formula; symmetry; case; functional; remark; result; experimental value
PtCoGeSi; P21; (100)-oriented surface, 4.8 Å thick film; LDA; -; density of states within about 0.2 eV of the Fermi level 0.771 states/eV per atom; -
TiSnBa2O6; Amm2; neutral Ba vacancy (V_Ba), simulation box of 30 atoms; r2SCAN; -; "net spin moment of the cell 2 μB; largest spin moment on one atom 0.185 μB"; -
wurtzite CdS; P63mc; (11-20) surface, 8.3 Å film; LDA; -; ionization potential 6.32 eV; CdS (P63mc): ionisation energy = 7.26 eV (photoemission)
anti-Ruddlesden-Popper Ca4P2O; -; (100)-oriented surface, 8.9 Å thick film; HSE06; -; ionization potential 3.24 eV; -
VZr2HfSe8; C2/m; ultrathin sheet, 1L nanosheet; PBE+D3(BJ); doubtful; net moment 0.10 μB per atom; -
SnTiCo2O6; R3; -; PBE; -; net moment 0.60 μB per atom; -
lautite (CuAsS); Pnma; (001)-oriented surface, 5.4 Å thick film; r2SCAN; -; work function 4.81 eV; -
Cu2SnBi; P-6m2; (11-20) surface, 8.5 Å film; PBEsol; -; surface energy 0.79 J/m²; -